Formula  Symmetry  Case  Functional  Result  expt.
SnGe3O8  Cmmm  -4.5% uniaxial strain along [001]  WC  hole mass (harmonic mean over directions) 1.421 m_e  -
MnTi2SnO6  R3  +1% biaxial strain in the (0001) plane  GGA-PBEsol  hole mass (harmonic mean over directions) 2.629 m_e; largest spin moment on one atom 4.334 μB; energy relative to the unstrained cell 1.972 meV/atom; mean in-plane stress, positive in tension 2.927 GPa  -
NbNaO3  R3m, rhombohedral  uniaxial strain ε = +1.6% along [0001]  PBE+rVV10L  theoretical smallest direct gap 3.425 eV  unstrained NbNaO3 (Pbcm): smallest direct gap = 4.45 eV (295 K, spectroscopic ellipsometry)
SiGe  R-3m  on the lattice of SiSn  r²SCAN  density of states within about 0.2 eV of the Fermi level 0.017 states/eV per atom; shear modulus (Hill average) 41.33 GPa; Young's modulus (Hill average) 74.44 GPa; elastic constant C11 82.97 GPa; elastic constant C12 -3.59 GPa; elastic constant C13 -9.85 GPa  -